{"formula": "coronene (C24H12)", "observed": "C24H12 (P21/c): optical gap = 2.8 eV (film, 100 nm, electron energy-loss spectroscopy)", "xc": "LDA", "calculated direct band gap [eV]": 2.587}
{"formula": "monoclinic NaHO", "sg": "P2_1/m", "xc": "PBEsol", "calculated direct band gap [eV]": 2.989}
{"formula": "Cs2KInF6", "sg": "Fm-3m", "case": "with the lattice vectors of Cs2KNiF6", "xc": "HSE06", "calculated direct band gap [eV]": 8.624}
{"formula": "Ga2AlSb2As", "sg": "C2221", "xc": "HSE06@PBE", "calculated direct band gap [eV]": 1.011}
{"formula": "Pb7SSe4Te2", "sg": "R-3m", "case": "+1.6% uniaxial strain along [11-20], other dimensions held", "xc": "r2SCAN", "calculated direct band gap [eV]": 0.807}
{"formula": "tetragonal CaTiO3", "sg": "I4/mcm", "observed": "CaTiO3 (orthorhombic perovskite, Pnma): smallest direct gap = 3.5 eV (Gamma-Gamma, approximate)", "xc": "vdW-DF-C09", "calculated direct band gap [eV]": 2.374}
{"formula": "ZnS", "sg": "P42/mnm", "observed": "ZnS (sphalerite, F-43m): band gap = 3.6 eV", "xc": "HSE06", "calculated direct band gap [eV]": 3.438}
{"formula": "RbNiO6I", "sg": "P312", "case": "at 4.5 GPa", "xc": "revTPSS", "calculated direct band gap [eV]": 1.497}
{"formula": "cristobalite-type GeO2", "sg": "P4_12_12", "observed": "GeO2 (rutile, P42/mnm): optical gap = 5.35 eV (direct-allowed transition)", "xc": "r2SCAN", "calculated direct band gap [eV]": 4.050}
{"formula": "C16H11IO", "sg": "P1", "xc": "HSE06+D3(BJ)", "calculated direct band gap [eV]": 2.921, "harmonic average of the effective mass of holes over crystal directions [m_e]": 2.561}
{"formula": "NaCu7O4", "sg": "C2/m", "xc": "PBEsol0", "calculated direct band gap [eV]": 3.037}
{"formula": "Cu2Se", "sg": "Pn-3m", "observed": "Cu2Se (fluorite, Fm-3m): band gap = 1.2 eV (300 K, direct, uncertain)", "xc": "HSE06", "calculated direct band gap [eV]": 2.858}
{"formula": "AlB6As7", "sg": "R3", "xc": "SCAN", "calculated direct band gap [eV]": 2.499}
{"formula": "LaHfBiO6", "sg": "P312", "xc": "PBEsol", "calculated direct band gap [eV]": 2.002}
{"formula": "thiourea (CH4N2S) phase VI", "case": "at 4 GPa", "xc": "HSE06+D3", "calculated direct band gap [eV]": 4.272, "harmonic average of the effective mass of holes over crystal directions [m_e]": 1.513}
{"formula": "CsNaTeSe", "sg": "P3m1", "xc": "MS1", "calculated direct band gap [eV]": 1.075}